DFT results

When Cs2ZnSn3Se8 (P212121) is measured, the band gap is 2.12 eV (orthorhombic). Within r2SCANh, Cs2ZnSn3Se8 (P212121) is found to have a calculated direct gap E<sub>g</sub>^dir of 2.27 eV.

When CsCuS6 (P-1) is measured, the band gap is 2.2 eV. Within an optimally tuned hybrid with spin-orbit coupling, triclinic CsCuS<sub>6</sub> (P-1) (structure relaxed with r2SCAN+rVV10) is found to have a calculated direct gap E<sub>g</sub>^dir of 2.55 eV.

tetragonal Gd<sub>2</sub>CuO<sub>4</sub> (I4/mmm) was studied in PBE0, where its calculated direct gap E<sub>g</sub>^dir equals 3.82 eV.

Within G₀W₀@HSE06, monoclinic KAsSe<sub>2</sub> (Cc) (structure relaxed with r2SCAN+rVV10) is found to have a calculated direct gap E<sub>g</sub>^dir of 3.13 eV.

As measured, ZnSc2S4 (Fd-3m) has a band gap of 2.07 eV (powder, diffuse reflectance). Within HLE17, ZnSc<sub>2</sub>S<sub>4</sub> thiospinel (r2SCAN-optimized structure) is found to have a calculated direct gap E<sub>g</sub>^dir of 1.23 eV.

In the lab, CsSmCdSe3 (Cmcm) shows a band gap of 2.47 eV (single crystal, (010) face). orthorhombic CsSmCdSe<sub>3</sub> (Cmcm) (structure relaxed with r2SCAN+rVV10) was studied in DD-r2SCANH (remark: 4f levels left out), where its calculated direct gap E<sub>g</sub>^dir equals 3.69 eV.

Measurements on YPO4 (I41/amd) find an optical gap of 8.55 eV (powder, 7 K, exciton peak in VUV luminescence excitation spectrum). Within QSGW with the vertex, zircon-type YPO<sub>4</sub> (r2SCAN-optimized structure) is found to have a calculated direct gap E<sub>g</sub>^dir of 10.07 eV.

In experiments on SiC (F-43m), the smallest direct gap is 6.0 eV (cubic, 300 K). Within optB86b-vdW, 3C-SiC (F-43m) is found to have a calculated direct gap E<sub>g</sub>^dir of 4.57 eV.

rock salt BaTe (Fm-3m) (structure relaxed with r2SCAN+rVV10) was studied in evGW0, where its calculated direct gap E<sub>g</sub>^dir equals 3.62 eV.

orthorhombic Pb<sub>3</sub>(B<sub>3</sub>O<sub>7</sub>)(NO<sub>3</sub>) (Pnma) (r2SCAN-optimized structure) was studied in HSE06, where its calculated direct gap E<sub>g</sub>^dir equals 4.51 eV.

Within optB88-vdW, tetragonal Mn<sub>3</sub>Ta<sub>2</sub>O<sub>8</sub> (I4<sub>1</sub>/a) is found to have a calculated direct gap E<sub>g</sub>^dir of 1.59 eV.

Experiment gives SnGeS3 (P21/c) a band gap of 2.23 eV. Within LC-ωPBE, monoclinic SnGeS<sub>3</sub> (P2<sub>1</sub>/c) (structure relaxed with r2SCAN+rVV10) is found to have a calculated direct gap E<sub>g</sub>^dir of 6.75 eV.